Computed values

According to rSCAN, HfTi2N3 (space group I4/mmm) has a near-Fermi-level density of states (DOS, window half-width ≈ 0.4 eV) of 0.379 states/eV per atom.
At the DFT-LDA level, ordered Ge0.5Si0.5P(010) (space group Cm, no. 8) (film 6.9 angstroms in thickness) shows a calculated direct gap Eg,dir of 0.521 eV.
Measurements on TiGe2 (Fddd) find a volume of 15.97 Å³/atom (diffraction). At the MACE-MPA-0 (machine-learned potential) level, C54 TiGe2 (space group Fddd) shows an average volume per atom of 16.0 Å³ per atom.
According to DFT (PBEsol), Co3Ag (space group Pm-3m) has a volumetric mass density of 9.802 g/cm3, a mean nearest-neighbour (NN) spacing of 2.574 Å, an a-axis length of 3.640 Å, an average distance d_avg from Ag to the 12 nearest atoms of 2.574 Å and an average distance d_avg from Co to the 12 nearest atoms of 2.574 Å.
According to DFT (r2SCAN), CaPbMg4S6O24 (space group P-3) has an average volume per atom of 12.6 Å³ per atom.
At the DFT-LDA level, a 2D slab of GaSe (gallium selenide) shows an ionisation energy of 6.05 eV.
At the DFT (PBEsol) level, MoGeSi (space group I4mm) shows a near-Fermi-level density of states (DOS, window half-width ≈ 0.2 eV) of 0.123 states/eV per atom, a G_Hill of 168.9 GPa, a Young's modulus (Voigt–Reuss–Hill average) of 395.1 GPa, an elastic constant C11 of 381.1 GPa, an elastic constant C12 of 112.5 GPa and an elastic constant C13 of 93.10 GPa.
According to DFT (PBE), Sn3CSi12 (space group P3m1) has a calculated bandgap energy of 0.00 eV.